MS2 run on RuCoSi2 (ruthenium cobalt silicide), (001)-oriented film, about 9 Å thick, with Pt for the outermost Ru finished: work function = 4.8 eV
PBEsol run on L11 PtCo, (11-20)-oriented surface, 4.1 Å film finished: work function = 5.1 eV
optB86b-vdW run on IrPtGeSi [Pmn2_1], (100)-oriented surface, 10.8 Å film finished: work function = 5.0 eV
PBE run on CoPtAl2 [P4/mmm], (110) surface, 8.5 Å film finished: work function = 4.9 eV
LDA run on hcp indium, (0001)-oriented surface, 7.9 Å film finished: work function = 4.3 eV [lab value: In (I4/mmm): work function = 4.09 eV (polycrystal, photoelectric effect)]
PBEsol run on Y-Au compound Y3Au2 [P4/mbm], (100)-oriented surface, 4.0 Å film finished: work function = 3.3 eV
PBEsol run on FeB-type hafnium monosilicide, (100)-oriented surface, 6.8 Å film finished: work function = 2.9 eV
vdW-DF2 run on carbon [Fmmm], 2D sheet, 1 layer finished: work function = 4.6 eV [lab value: C (graphene monolayer, P63/mmc): work function = 4.4 eV (monolayer, UPS)]
PBEsol run on ordered Ga0.6Al0.4Sb [Imm2], (100)-oriented surface, 6.5 Å film (remark: doubtful) finished: work function = 4.7 eV
r2SCAN run on hcp copper, (0001)-oriented surface, 4.1 Å film finished: work function = 4.8 eV [lab value: Cu (Fm-3m): work function = 4.5 eV (photoelectric)]
PBEsol run on AlB2P2As [Imm2], (010)-oriented surface, 6.9 Å film finished: work function = 4.8 eV
optB86b-vdW run on WMoGe2Si2 [C2/m], (100)-oriented surface, 4.0 Å film finished: work function = 4.6 eV